Simulation summary

Task: estimate the HSE06 result for MgTiNi2Sb2 in I-42d.
Answer: calculated minimum direct band gap 0.54 eV, calculated fundamental gap including spin–orbit effects 0.54 eV and calculated smallest same-k valence-to-conduction gap with SOC 0.54 eV
When MgTiNi2Sb2 (alloy, F-43m) is measured, the band gap is 0.22 eV (thermal activation of electrical conductivity).

Q: What does GW (G₀W₀@r2SCAN) give for BaTiTeO6 in P312?
A: The calculated minimum direct band gap is 4.93 eV, the QP weight at the VBM is 0.76, the quasiparticle residue at the bottom of the conduction band is 0.77, the calculated fundamental gap including spin–orbit effects is 4.93 eV and the calculated smallest same-k valence-to-conduction gap with SOC is 4.93 eV.

Task: estimate the HSE06 result for Ag5ScF8 in I-4.
Answer: calculated minimum direct band gap 2.63 eV and calculated fundamental gap including spin–orbit effects 2.41 eV

Q: What does HSE06 give for Bi3O2(AsO4)2 in P-1?
A: The calculated minimum direct band gap is 2.20 eV and the calculated fundamental gap including spin–orbit effects is 2.15 eV.

Task: estimate the HSE06 result for Cs2CuF6 in I4/mmm.
Answer: calculated minimum direct band gap 1.98 eV

Q: What does HSE06 give for CuGaCrO4 in P4122?
A: The calculated minimum direct band gap is 3.33 eV.

Task: estimate the HSE06 result for Cu3As4O6F6 in Cm.
Answer: calculated minimum direct band gap 3.46 eV

Task: estimate the HSE06 result for Ba4AsI5 in C2/m.
Answer: calculated minimum direct band gap 2.28 eV, calculated fundamental gap including spin–orbit effects 2.19 eV and calculated smallest same-k valence-to-conduction gap with SOC 2.19 eV

Task: estimate the r2SCAN+rVV10 result for BaUNpS6 in P-31c.
Answer: calculated minimum direct band gap 0.98 eV and calculated fundamental gap including spin–orbit effects 0.64 eV

Q: What does r2SCAN+U give for Ba2VO3F in Pmmn?
A: The calculated minimum direct band gap is 1.37 eV.

Task: estimate the r²SCAN result for MgTa2Rh3Sb3 in Cc.
Answer: calculated minimum direct band gap 1.20 eV and calculated fundamental gap including spin–orbit effects 1.08 eV

Q: What does HSE06 give for TlMnSnCl5 in C2/c?
A: The calculated minimum direct band gap is 3.97 eV and the calculated fundamental gap including spin–orbit effects is 3.63 eV.

Task: estimate the HSE06 result for C17H20O in Cc.
Answer: calculated minimum direct band gap 4.56 eV and calculated fundamental gap including spin–orbit effects 4.51 eV

Task: estimate the HSE06 result for CuInTeS in Cc.
Answer: calculated minimum direct band gap 1.09 eV, calculated fundamental gap including spin–orbit effects 0.98 eV and calculated smallest same-k valence-to-conduction gap with SOC 0.99 eV

Q: What does r2SCAN+rVV10 give for Fr2ZnS2 in Ibam?
A: The calculated minimum direct band gap is 2.77 eV, the calculated fundamental gap including spin–orbit effects is 2.65 eV and the calculated smallest same-k valence-to-conduction gap with SOC is 2.72 eV.

Q: What does HSE06 give for KAuP2 in C2/c?
A: The calculated minimum direct band gap is 1.55 eV, the calculated fundamental gap including spin–orbit effects is 0.90 eV and the calculated smallest same-k valence-to-conduction gap with SOC is 1.58 eV.

Q: What does r2SCAN+rVV10 give for C28H24Cl2CuN16O8 in P-1?
A: The calculated minimum direct band gap is 2.05 eV.

Q: What does HSE06 give for Ba2Cu2S3 in C2/m?
A: The calculated minimum direct band gap is 1.98 eV and the calculated fundamental gap including spin–orbit effects is 1.49 eV.

Task: estimate the HSE06 result for UTe4Br5 in P-1.
Answer: calculated minimum direct band gap 1.92 eV

Task: estimate the HSE06 result for NaCaMoF6 in P-31c.
Answer: calculated minimum direct band gap 4.57 eV

Task: estimate the HSE06 result for Rb2Mo(O2)4 in P21/c.
Answer: calculated minimum direct band gap 3.32 eV and calculated fundamental gap including spin–orbit effects 3.26 eV

Task: estimate the HSE06 result for BiSbCl6 in P1.
Answer: calculated minimum direct band gap 3.59 eV, calculated fundamental gap including spin–orbit effects 2.68 eV and calculated smallest same-k valence-to-conduction gap with SOC 2.79 eV

Task: estimate the HSE06 result for Tl2FeF6 in P-1.
Answer: calculated minimum direct band gap 1.94 eV

Q: What does HSE06 give for Ag6SbAsS6 in R3?
A: The calculated minimum direct band gap is 2.45 eV, the calculated fundamental gap including spin–orbit effects is 1.78 eV and the calculated smallest same-k valence-to-conduction gap with SOC is 2.36 eV.